DFT results

We ran rSCAN on B1 InN (in the HfN lattice) and found that its theoretical band gap Eg is 1.01 eV. In experiments on unstrained InN (P63mc), the band gap is 0.7 eV (photoluminescence). We ran HSE06@PBE on beta-BiAsO4 and found that its theoretical band gap Eg is 4.05 eV.